Simulation summary

When Cs$_2$In$_2$(Te$_4$O$_{10}$)(TeO$_3$)$_2$ (space group No. 2) is calculated with rev-vdW-DF2, the E$_f$ is -1.4 eV atom⁻¹.

When Ti$_3$O$_5$(OH)$_2$ (space group No. 12) is calculated with r2SCAN+D4, the length of lattice vector a is 15.855 angstrom, the b-axis lattice constant is 3.724 angstrom, the c is 9.418 angstrom and the lattice parameter β is 98.49 degrees.

We ran revPBE+D3 on the strontium magnesium tin selenide SrMgSnSe$_4$ (space group No. 43) and found that its E$_f$ is -1.1 eV atom⁻¹.

We ran optB88-vdW on rock-salt TiC (space group Fm-3m) and found that its c$_{33}$ is 521 GPa, its c$_{44}$ is 170 GPa and its c$_{66}$ is 170 GPa. Experiment gives TiC (Fm-3m) a C44 of 178.8 GPa.

When antifluorite Mg2Sn (space group Fm-3m) is calculated with revPBE, the c$_{33}$ is 69.7 GPa, the c$_{44}$ is 30.6 GPa and the c$_{66}$ is 30.6 GPa. Measurements on it find a C44 of 36.6 GPa (300 K).

We ran RPA on intermetallic TmAu$_2$ (space group No. 139) (on the r2SCAN structure) and found that its E$_f$ is -0.9 eV atom⁻¹.

We ran RPBE on intermetallic Nb$_3$Au (space group No. 223) and found that its spin contribution to the Nb magnetic moment is 0.00 μB.

When chalcopyrite ZnSnAs2 (space group I-42d) is calculated with B3LYP, the calculated minimum direct energy gap is 0.53 eV. When ZnSnAs2 (I-42d) is measured, the band gap is 0.75 eV.